Crystal & Symmetry & System & Theory & V/N [Å³/atom] & measured \\
\hline
hexagonal Ge3Si3N8 & P-6 & under biaxial strain of -1% in the (0001) plane & PET-OMAD-S (machine-learned potential) & 11.2 & - \\
Ga4PAs2Sb & Amm2 & +2% uniaxial strain along [010] & PET-MAD-S 1.6 (machine-learned potential) & 23.9 & - \\
tetragonal Bi2O2Se & I4/mmm & - & CHGNet 0.3.0 (machine-learned potential) & 19.2 & volume 18.49 Å³/atom (diffraction) \\
monoclinic IrNi3Ge2Si2 & Pm & at a pressure of 3 GPa & PBE & 13.4 & - \\
rhombohedral BaAl2B2O7 & R32 & under biaxial strain of -1.5% in the (0001) plane & CHGNet 0.3.0 (machine-learned potential) & 15.3 & - \\
Ta5VC4 & P-3m1 & - & PET-OMat-S (machine-learned potential) & 13.0 & - \\
α-Li2O & - & under biaxial strain of +1% in the (111) plane & PBE+D3(BJ) & 7.8 & unstrained Li2O (Fm-3m): volume 8.19 Å³/atom (diffraction) \\
orthorhombic tridymite (SiO2) & C222_1 & uniaxial strain ∥ [100]: -0.75% & PET-OMAD-S (machine-learned potential) & 15.2 & unstrained SiO2 (C2221): volume 15.08 Å³/atom (diffraction) \\
trigonal GaAlP2 & P3m1 & - & PBEsol & 20.3 & - \\
cubic Sr2TiSnO6 & Fm-3m & - & rigid-ion Morse (force field) & 12.7 & - \\
cubic CuIn5Se8 & F-43m & - & PBEsol & 25.1 & - \\
trigonal TiZrS4 & P-3m1 & under biaxial strain of +2.4% in the (0001) plane & PBE+D3(BJ) & 20.6 & - \\
orthorhombic CuBiSCl2 & Cmcm & uniaxial strain ∥ [100]: -2% & LDA & 20.3 & unstrained CuBiSCl2 (Cmcm): volume 21.81 Å³/atom (diffraction) \\
orthorhombic PtNiCu2Al4 & Pmmm & under biaxial strain of -2% in the (001) plane & PET-OMat-S (machine-learned potential) & 13.3 & - \\
cubic Ag3CuI4 & P-43m & under biaxial strain of +0.8% in the (110) plane & MACE-MPA-0 (machine-learned potential) & 34.5 & - \\
Ga2PN & P-4m2 & - & MACE-MPA-0 (machine-learned potential) & 16.1 & - \\
TaTi3Si4 & Pmmm & -0.8% biaxial strain in the (001) plane & PBE & 14.9 & - \\
Ta3NbC4 & Pmmm & - & PBEsol & 11.0 & - \\
cubic TiO2 & Fd-3m & under biaxial strain of +1.5% in the (001) plane & GFN1-xTB (tight binding) & 21.4 & unstrained TiO2 (P42/mnm): volume 10.40 Å³/atom (diffraction) \\
TiMoSi2 & Pmm2 & - & PBEsol & 14.4 & - \\
tetragonal KLaSn2O6 & I-42m & under biaxial strain of -0.75% in the (001) plane & PBEsol+D3 & 13.3 & - \\
α-VSO5 & - & (100)-layered antiferromagnetic order & PBEsol & 11.4 & VSO5 (P4/n): volume 11.48 Å³/atom (diffraction) \\
monoclinic GeSi2O6 & C2 & - & PET-OMat-S (machine-learned potential) & 13.6 & - \\
trigonal InGaAlN3 & P3m1 & - & PBE & 12.8 & - \\
tetragonal MoAl2 & I4/mmm & - & PBE & 15.5 & - \\
Zr3V3C4 & P3m1 & - & PET-OMat-S (machine-learned potential) & 13.3 & - \\
cubic TlO4Cl & F-43m & under biaxial strain of +0.75% in the (110) plane & SevenNet-l3i5 (machine-learned potential) & 19.8 & unstrained TlO4Cl (F-43m): volume 18.36 Å³/atom (diffraction) \\
FeCoB & Cm & -0.8% uniaxial strain along [010] & PET-OMat-S (machine-learned potential) & 8.8 & - \\
CeMo2CSi2 & P4/mmm & +1.5% biaxial strain in the (110) plane & MACE-MPA-0 (machine-learned potential) & 16.5 & - \\
IrPdGeSi & Pm & -2.4% biaxial strain in the (100) plane & MACE-MPA-0 (machine-learned potential) & 15.0 & - \\
orthorhombic MgZnSiO4 & Imma & under biaxial strain of -1.6% in the (001) plane & MACE-MPA-0 (machine-learned potential) & 10.0 & - \\
rhombohedral Sb & R-3m & under biaxial strain of +2% in the (0001) plane & PBE & 33.0 & unstrained Sb (R-3m): volume 30.14 Å³/atom (diffraction) \\